- TaNbWSi6 in Fmm2, (100) surface, 9.2 Å thick film: PBEsol DOS near EF (about ±0.2 eV) 0.412 states/eV per atom
- MgCd3S2Te2 in Cm: TM ΔEf -0.6 eV/atom
- Y2GeSb in Cmcm: PET-OMAD-S (machine-learned potential) ΔEf -1.0 eV/atom
- CaIrCoSi2 in I-4m2, (100) surface, 7.9 Å thick film: HSEsol calculated electronic band gap 0.0 eV
- WRuCu2Al6 in C2, point defect Fe_Cu (14-fold site), 1 in every 6 substituted: HSE06 energy of substitution 0.8 eV
- Pb3SSeTe in P3m1, point defect Bi_Se (site 2 of 2), 1 in every 6 substituted: HSE06 (remark: doubtful: it includes the strain energy of another functional's geometry) energy of substitution 2.3 eV
- Au3Cu7Ga4 in P-1, neutral Au-on-Ga antisite (next to 4 Au and 6 Cu), 28-atom cell, from the pure elements: r²SCAN+SOC (remark: doubtful: it includes the strain energy of another functional's geometry) E_f 0.1 eV
- TiMo5Al2 in P-4m2: r²SCAN+SOC DOS near EF (about ±0.4 eV) 0.588 states/eV per atom
- wurtz-stannite Cu2MnSiS4: LDA maximum spin magnetic moment on a single atom 4.563 μB; vs expt.: ordered moment = 4.1 μB (for Mn, give or take 0.1, at 2 K, by neutron diffraction, on a powder)
- Sr2RuRhGe2 in P-4m2, point defect V_Ru^0, pure-element reservoirs, 24-atom supercell: PBEsol E_f 1.1 eV
- Cd4ZnS5 in I-4: r2SCAN lattice constant a 9.130 Å, unit-cell edge length c 5.791 Å
- Nb4N5 in I4/m, (110) surface, 19.3 Å thick film: WC electron work function 3.3 eV
- BiSb3P4S4 in P1: MACE-MPA-0+D3(BJ) (machine-learned potential) (remark: doubtful: it relaxed to a cell whose proportions differ from the given one's by over 8%) mean atomic volume 24 Å³/atom
- Zr2NiGeSi in C2/m: r2SCAN ρ_calc 6.930 g/cc, mean nearest-neighbor separation 2.499 Å, lattice constant a 9.898 Å, cell length b 3.905 Å, unit-cell edge length c 9.610 Å, ∠(a, c) of the conventional cell 118.1 deg
- Pd5Ag2Te in I4mm, point defect Br_Te, 1 in every 4 substituted: PET-OMAD-S (machine-learned potential) energy of substitution 1.7 eV
- FePtPdNi in I-4m2: HSE06 DOS near EF (about ±0.2 eV) 0.297 states/eV per atom, spin polarisation near the Fermi level -43.49 %, maximum spin magnetic moment on a single atom 3.641 μB